{"compound": "Cs2Ge2Se5", "space_group": "I-42m", "method": "r2SCAN+rVV10", "ΔHf [eV atom⁻¹]": -0.82}
{"compound": "Tl2TeCl6", "space_group": "Fm-3m", "system": "(111) surface", "method": "r2SCAN+rVV10", "ionization potential (semilocal DFT) [eV]": 6.62, "EA (semi-local DFT) [eV]": 4.04}
{"compound": "CaMgSnSiP4", "space_group": "Pc", "method": "r²SCAN", "incompressibility [GPa]": 51}
{"compound": "actinium(III) oxide", "space_group": "P-3m1", "method": "HSE06", "cell volume per atom [Å^3/atom]": 18.2, "experimental value": "volume = 18.16 Å³/atom (diffraction)"}
{"compound": "B35 CoSn", "system": "(0001) face, slab: large", "method": "RPBE", "H adsorption energy (RPBE) [eV]": -0.86, "Cl adsorption energy (RPBE) [eV]": -1.16, "ΔE_H* − ΔE_Cl* (RPBE) [eV]": 0.30}
{"compound": "CoScS", "space_group": "F-43m", "method": "r²SCAN", "calculated band gap [eV]": 1.12}
{"compound": "BeGaSiN3", "space_group": "Cc", "method": "r²SCAN", "ΔHf [eV atom⁻¹]": -1.12}
{"compound": "TaMoS3", "space_group": "P2_1/m", "system": "(100) face, sites: 1", "method": "RPA, on RPBE's structures", "hydrogen adsorption energy in the random phase approximation [eV]": -1.05}
{"compound": "Sr10As2Se7", "space_group": "P21/c", "method": "r²SCAN", "ΔHf [eV atom⁻¹]": -2.09}
{"compound": "Sr5Sn2IF", "space_group": "I4/mcm", "method": "r²SCAN", "net magnetization [μB per atom]": 0.00}
{"compound": "LaTa3Se6", "space_group": "P6_3/mcm", "system": "elements: metals", "method": "r2SCAN+rVV10", "minimum site-exchange energy of two unlike atoms [eV]": 5.03}
{"compound": "Li2MgHfO4", "space_group": "P-4m2", "system": "neutral oxygen vacancy", "method": "r²SCAN", "total magnetic moment change ΔM upon vacancy formation [Bohr magnetons]": 0.00}
{"compound": "Ta6W20Cu", "space_group": "Im-3m", "system": "NM calculation", "method": "r²SCAN", "calculated density [g cm⁻³]": 18.35, "crystal binding energy relative to isolated atoms [eV atom⁻¹]": 7.80, "electronic density of states at the Fermi level N(EF) [per eV per atom]": 0.525}
{"compound": "wurtzite magnesium sulphide", "space_group": "P6_3mc", "method": "HSE06", "calculated band gap [eV]": 4.53}
{"compound": "eta-MgZn2", "space_group": "P63/mmc", "method": "PBEsol", "ΔHf [eV atom⁻¹]": -0.15, "experimental value": "formation enthalpy = -41.4 kJ/mol (298 K, acid solution calorimetry)"}
{"compound": "cadmium aluminate", "space_group": "R3m", "method": "r²SCAN", "net magnetization [μB per atom]": 0.00}
{"compound": "Rb3Sr5Ru4MoRe3O32", "space_group": "P-4", "method": "a learned potential, on slabs that it relaxed and DFT didn't", "area-weighted surface energy of the Wulff shape (MLIP-relaxed slabs, no DFT relaxation) [J m⁻²]": 0.38, "area fraction of the dominant facet family in the Wulff shape (MLIP-relaxed slabs, no DFT relaxation) [%]": 40, "flatness of the Wulff polyhedron based on surface slabs relaxed only with a machine-learned force field": 1.98, "equilibrium crystal shape (ECS) elongation from MLFF-relaxed slabs without DFT relaxation": 1, "Wulff shape sphericity (MLIP-relaxed slabs, no DFT relaxation)": 0.86}
{"compound": "LiCuMgSiO4", "space_group": "Pc", "method": "r²SCAN", "net magnetization [μB per atom]": 0.00}
{"compound": "Ba4Ni3Cr(P2O7)4", "space_group": "P1", "method": "r2SCAN+U", "calculated density [g cm⁻³]": 4.05, "energy relative to competing phases [meV per atom]": 83}
{"compound": "Ti5N2", "space_group": "C2/c", "system": "(310) face", "method": "r²SCAN", "E_vac − EF [eV]": 3.66}
{"compound": "Ba2W3S8", "space_group": "P321", "method": "HSE06", "calculated minimum direct energy gap [eV]": 1.24}
{"compound": "LiGeO2F", "space_group": "Pnma", "method": "r2SCAN+rVV10", "incompressibility [GPa]": 161}
{"compound": "YPa3N6", "space_group": "Ia-3", "method": "HSE06", "calculated band gap [eV]": 2.11}
{"compound": "CaMn3GaAl7Te16", "space_group": "P1", "method": "r²SCAN", "ΔHf [eV atom⁻¹]": -0.61}